Calculated properties

NiCo2Ga3 [P4/mmm]
functional: MS1
atomic volume: 12 Å³/atom

Zn5Al2 [I4/mmm], pressure: 2.5 GPa
functional: r²SCAN
atomic volume: 15 Å³/atom

Ti5Ta [P-62m], uniaxially strained by -2.4% along [0001]
functional: r²SCAN+SOC
atomic volume: 17 Å³/atom

Pd2In3 [P63/mmc]
functional: rMS-RPBEl
atomic volume: 21 Å³/atom

Ba2RuPbS6 [P4/mmm], pressure: 1 GPa
functional: MACE-MPA-0 (machine-learned potential)
atomic volume: 25 Å³/atom

InAl3SbAs3 [P3m1], -1% biaxial strain in the (0001) plane
functional: r²SCAN
atomic volume: 25 Å³/atom

Ni8Zn [I4/mmm], -2% uniaxial strain along [110]
functional: GGA-PBEsol
atomic volume: 11 Å³/atom

hexagonal lithium peroxide, (10-10) biaxial strain, ε = -3%
functional: GGA-PBEsol
atomic volume: 8 Å³/atom
expt.: unstrained LiO (P63/mmc): volume 8.47 Å³/atom (diffraction)

h-TiAl2, pressure: 4.5 GPa
functional: GGA-PBEsol
atomic volume: 15 Å³/atom
expt.: TiAl2 (Cmmm) at ambient pressure: volume 16.09 Å³/atom (diffraction)

PbTeS4 [P2/m]
functional: r²SCAN+D3(BJ)
atomic volume: 24 Å³/atom

Cu4Si [I4/m], +1% uniaxial strain along [110]
functional: r²SCAN
atomic volume: 12 Å³/atom

Ni8Li3ZnGe4 [I4/mmm]
functional: HSE
atomic volume: 12 Å³/atom

Au3SiTe4 [I-42m]
functional: GGA-PBEsol
atomic volume: 29 Å³/atom

Pb7S5Se2 [C2/m]
functional: HSE
atomic volume: 27 Å³/atom

Ti4Mg3 [I4/mmm]
functional: GGA-PBEsol
atomic volume: 19 Å³/atom

MoFe4Au [F-43m], (001) biaxial strain, ε = +1%
functional: EAM (force field)
atomic volume: 13 Å³/atom

CoRhAl [F-43m]
functional: GGA-PBEsol
atomic volume: 15 Å³/atom

ordered Cs0.5Rb0.5Te0.5Se0.5 [P3m1]
functional: sX-LDA
atomic volume: 42 Å³/atom

HgCd2Te3 [Imm2]
functional: r²SCAN
atomic volume: 35 Å³/atom

Ba2TlNbO6 [R-3]
functional: MACE-MPA-0 (machine-learned potential)
atomic volume: 16 Å³/atom

Lu2Rh5B4 [Fmmm]
functional: r²SCAN+SOC
atomic volume: 13 Å³/atom

MgCu2Zn6 [C2/m]
functional: GGA-PBEsol
atomic volume: 14 Å³/atom

ordered Nb2In0.5Ga0.5C [P-6m2]
functional: GGA-PBEsol
atomic volume: 15 Å³/atom

SrGaTaO5 [C2/c], uniaxially strained by +0.75% along [010]
functional: PET-OMat-S (machine-learned potential)
atomic volume: 14 Å³/atom